DFT results

With PBEsol, we obtain for orthorhombic CdHgS3Zn (Imm2) a calculated smallest direct gap of 0.597 eV.
Calculations on KNaH4N2 (Pm) (at 3 GPa) with LDA yield a volume of 9.5 Å³ per atom.
Calculations on Cu2HgSnSe4 (I-42m) (on the lattice of Cu2HgSnS4) with PBE yield a mean distance to the nearest neighbour of 2.375 Å and a mean distance from the Se site to its 4 nearest neighbours of 2.434 Å.
Calculations on trigonal Ba3Nb2O9Sn (P-3m1) (+1.5% shear strain between [11-20] and [1-100]) with PBEsol (remark: doubtful) yield a mean electron effective mass of 1.22 electron masses.
With rigid-ion Morse (force field), we obtain for rhombohedral O3Sc2 (R3m) (-2.4% uniaxial strain along [11-20]) an energy relative to the unstrained cell of 2.261 meV/atom and a uniaxial stress, positive in tension of -2.323 GPa.
With r²SCAN+rVV10, we obtain for tetragonal CoF2 (P42/mnm) (-2.4% biaxial strain in the (001) plane) a net magnetic moment of 0.00 μB per atom.
With optB88-vdW, we obtain for A15 GeV3 (remark: doubtful: it includes the strain energy of another functional's geometry) a formation energy of -0.26 eV per atom. Measurements on it find a formation enthalpy of -141.2 kJ/mol, or -0.3659 eV/atom (cubic, 298 K).
Calculations on orthorhombic CuF4Ni (Cmmm) (+3% uniaxial strain along [100]) with PET-OMat-S (machine-learned potential) yield a volume of 11.8 Å³ per atom.
With WC, we obtain for monoclinic As2BaNi2 (C2/m) (-1.6% biaxial strain in the (001) plane) a density of states within about 0.2 eV of the Fermi level of 0.687 states/eV per atom.
Calculations on monoclinic Ni2RuSi8Ti (P2/m) (at 6 GPa) with PBEsol yield a density of states within about 0.4 eV of the Fermi level of 0.297 states/eV per atom.
With vdW-DF-cx, we obtain for MgZn5O6 (Cm) (+2.4% biaxial strain in the (001) plane, other dimensions held) a mean electron effective mass of 0.18 electron masses.
Calculations on tetragonal CCrNTi (P4/mmm) (on the lattice of TiHfCN) with PBE yield a net magnetic moment of 0.70 μB per atom.
With EAM (force field), we obtain for rhombohedral AuPd (R-3m) (+2.4% biaxial strain in the (0001) plane, other dimensions held) an energy relative to the unstrained cell of 20.01 meV/atom and a mean in-plane stress, positive in tension of 7.864 GPa.
With MACE-MPA-0 (machine-learned potential), we obtain for cubic BaO6SrZr2 (Fm-3m) (remark: without LO-TO splitting) a highest zone-center phonon frequency of 780 cm⁻¹.
Calculations on tetragonal Li4O10Si2TiZr (P4mm) (+2.4% biaxial strain in the (001) plane, other dimensions held) with rigid-ion Morse (force field) (remark: doubtful: it relaxed to a cell whose proportions differ from the given one's by over 8%) yield an energy relative to the unstrained cell of 14.66 meV/atom and a mean in-plane stress, positive in tension of 8.905 GPa.
Calculations on anatase O2Ti (+2% biaxial strain in the (001) plane) with GFN1-xTB (tight binding) yield an energy relative to the unstrained cell of 5.226 meV/atom and a mean in-plane stress, positive in tension of 4.080 GPa.
With LAK, we obtain for Ruddlesden-Popper Sr2SnO4 (I4/mmm) (-0.75% biaxial strain in the (001) plane) a calculated band gap of 3.56 eV. As measured, unstrained Sr2SnO4 (Cmce) has an optical gap of 4.6 eV (roughly, at an unstated temperature, by optical absorption).
Calculations on monoclinic N4Ti2VZr (P2/m) (-2% biaxial strain in the (010) plane) with PBEsol yield a lattice constant a of 5.106 Å, a lattice constant b of 3.072 Å, a lattice constant c of 5.158 Å, a density of 6.402 g/cm³, a mean distance to the nearest neighbour of 2.078 Å and a shortest distance from Ti to its first shell of neighbours of 2.037 Å.
With PBE, we obtain for orthorhombic As2GaIn2N (Imm2) a bulk modulus of 65 GPa.
With PBEsol, we obtain for alpha-Sn (Fd-3m) a lattice constant a of 6.523 Å, a density of 5.683 g/cm³, a mean distance to the nearest neighbour of 2.824 Å and a shortest distance from Sn to another atom of 2.824 Å. As measured, it has a = 6.47 Å (alpha, 286 K) and a density of 5.85 g/cm³ (α).
With PBE+rVV10L, we obtain for rhombohedral AlInMgO4 (R3m) a hole mass (harmonic mean over directions) of 2.646 m_e.
Calculations on rock-salt AlN with GW (G0W0@PBE) yield a calculated band gap of 6.13 eV. Experimentally, AlN (2H, P63mc) has a band gap of 6.2 eV (300 K).
With SCAN, we obtain for hexagonal N2TiZr (P-6m2) (-0.75% biaxial strain in the (0001) plane) a volume of 10.7 Å³ per atom.
With SevenNet-0 (machine-learned potential), we obtain for cubic AlGeLaO6Ti (F-43m) a formation energy of -2.68 eV per atom.
With PBEsol, we obtain for trigonal AlO3Y (P3m1) (+2% biaxial strain in the (0001) plane, other dimensions held) a static dielectric constant of 14.3. Experimentally, unstrained AlO3Y (Pnma) has a static permittivity of 15.7 (at 10 GHz).
With LDA (VWN), we obtain for orthorhombic CN3Ta4 (Cmmm) a density of states within about 0.2 eV of the Fermi level of 0.349 states/eV per atom.
With PBEsol, we obtain for orthorhombic O6Pb2SnZr (Amm2) (-3% biaxial strain in the (100) plane, other dimensions held) a mean electron effective mass of 0.32 electron masses.
Calculations on monoclinic AlGaSb2 (Cm) (+1.6% uniaxial strain along [001]) with PET-OMAD-S (machine-learned potential) yield a volume of 29.0 Å³ per atom.
With PBE, we obtain for tetragonal CoMnNi6 (P4/mmm) (+4.5% biaxial strain in the (001) plane) a strain normal to the (001) plane of -5.231 %.
With r2SCAN, we obtain for rhombohedral C5NbTa4 (R-3m) a density of 13.03 g/cm³, a mean distance to the nearest neighbour of 2.230 Å, a lattice constant a of 3.161 Å, a lattice constant c of 38.72 Å and a mean distance from the Nb site to its 6 nearest neighbours of 2.248 Å.
Calculations on tetragonal Al4CuRu (I422) (-0.5% uniaxial strain along [110]) with PBE yield a volume of 15.5 Å³ per atom.
With PET-MAD-S 1.6 (machine-learned potential), we obtain for MgIn2HfO6 (P-3m1) (+1.5% uniaxial strain along [11-20]) an energy relative to the unstrained cell of 1.205 meV/atom and a uniaxial stress, positive in tension of 2.026 GPa.